Calculated properties

compound  space group  system  measured  functional  remark  result
BeB2S4  I-42m  -  -  r2SCAN meta-GGA  -  density 2.70 g/cm³; cohesive energy 4.61 eV/atom
Ca₂AgCuO₄  Cmce  -  -  r2SCAN meta-GGA  -  bulk modulus 107 GPa
KTaO2  R3m  -  -  r2SCAN meta-GGA  -  shear modulus 97 GPa; Young's modulus 243 GPa
TiOTe  P213  -  -  r2SCAN+U  -  density 6.42 g/cm³; energy above competing phases 402 meV/atom
GaAl₄P₅  P6₃mc  NM calculation  -  r2SCAN+rVV10  -  formation energy -0.7 eV/atom
ZnAl₆Si₂ (310)  C2/m  -  -  r2SCAN+rVV10  -  surface energy 1.0 J/m2
V2W2FeB4  C2/m  -  -  r2SCAN meta-GGA  -  formation energy -0.6 eV/atom
WTe₂  Pnma  -  -  Boltzmann transport at a constant relaxation time (r2SCAN's bands fitted to HSE06's, with spin-orbit coupling)  -  Seebeck coefficient with 10²⁰ electrons per cm³ at 600 K from the bands alone -110 μV/K; conductivity mass with 10²⁰ holes per cm³ at 600 K 0.69 mₑ; Seebeck coefficient with 10²⁰ holes per cm³ at 600 K from the bands alone 60 μV/K; ratio of the best axis's peak power factor with electrons at 600 K to the worst axis's at that doping 90.8; ratio of the best axis's peak power factor with holes at 600 K to the worst axis's at that doping 30.4; complexity factor with 10²⁰ electrons per cm³ at 600 K 2.8
KNbN₂  I-42d  gap: HSE06, wavelength: 248, period: 100, width: 30, height: 150  -  Meep, on r2SCAN with the gap of HSE06  -  wire-grid extinction ratio at 248 nm 19.9 dB; wire-grid transmittance at 248 nm 44 %
Mg2ZnSbAs  P3m1  -  -  r2SCAN meta-GGA  -  volume 22 Å³/atom
CuNbMoO₆  Cm  -  -  r2SCAN meta-GGA  -  electronic permittivity 8.71; lowest optical vibration -79 cm⁻¹; highest vibration at Γ, with the longitudinal shift 886 cm⁻¹; largest principal refractive index 3.24; largest principal Born charge of Mo 7.63 e
CsK₈Br  R3m  -  -  phonons alone in r2SCAN, at 300 K  relaxed again to a volume 9% larger than its try's  mean free path of electrons at 300 K in r2SCAN 38.4 nm
Ru₃OsSi₄  Im-3m  -  -  GGA-PBEsol  -  shear modulus 123 GPa; Young's modulus 323 GPa
CuSiPS  R3m  -  -  r2SCAN+rVV10  -  volume 18 Å³/atom
LaLuV₂O₆  P2₁  -  -  r2SCAN+U  -  volume 12 Å³/atom
CaPdO₂  P4/mmm  -  -  a learned potential, on a structure that the potential relaxed and DFT didn't  -  volume by a learned potential, on a structure that it relaxed and DFT didn't 12.45 Å³ per atom; formation energy by a learned potential, on a structure that it relaxed and DFT didn't -1.834 eV per atom; energy above rivals by a learned potential, on a structure that it relaxed and DFT didn't 167 meV per atom
ScHf₃B₈  P6/mmm  spin-orbit: if heavy  -  Ziman's formula (on r2SCAN's electron-phonon coupling, with PBEsol's spin-orbit correction)  -  rise of the phonon-limited resistivity with temperature at 300 K 0.507 % per K
PdPt₃S₄  P4₂/m  -  -  HSE06 hybrid DFT  -  theoretical band gap 0.9 eV
Li2Ti3Pd2CuIn3  I-4m2  -  -  HSEsol  -  volume 16 Å³/atom
Ag₆ZnSi  P-6m2  -  -  r2SCAN meta-GGA  -  volume 17 Å³/atom
As₂Se  C2/m  -  -  r2SCAN meta-GGA  -  width of the hyperbolic range of photon energy 0.00 eV; chroma C* 2; lightness L* 81; redness a* -1; yellowness b* -2; share of sunlight that a flat surface absorbs 44 %
InSBr  Pbca  -  -  HSE06 hybrid DFT  -  volume 36 Å³/atom
RhVO₄  P2₁  -  -  r2SCANh  -  volume 10 Å³/atom
Ca₃Ta₂O₈  I4₁/a  -  -  HSE06 hybrid DFT  -  theoretical least direct gap 5.87 eV
NaNdF₄  P3  -  NaNdF4 (alloy, P-6): formation enthalpy = -2295 kJ/mol (298 K, oxide melt solution calorimetry)  r2SCAN meta-GGA  -  formation energy -4.0 eV/atom
Tl5VO5  P1  -  -  r2SCAN meta-GGA  -  electronic permittivity by r2SCAN 6.61
BiSnSiPS₆  R3  -  -  r2SCAN meta-GGA  -  formation energy -0.5 eV/atom
PdZrS2  P3m1  -  -  r2SCAN+rVV10  -  formation energy -1.3 eV/atom
Cs2CdSnTe4  I-42m  -  -  r2SCAN+rVV10  -  theoretical band gap 1.2 eV
zinc-blende MgS  -  -  -  DD-r2SCANH  -  theoretical band gap 5.7 eV
Cu₂HgSiTe₄  I-4  temperature: 300  -  r2SCAN meta-GGA  -  lattice thermal conductivity along c at 300 K by the Boltzmann equation in r2SCAN 1.62 W/(m K)
Mg₄HgCd₂ZnSb₁₆ (231)  I222  -  -  r2SCAN+rVV10  may be polar  surface energy 0.5 J/m2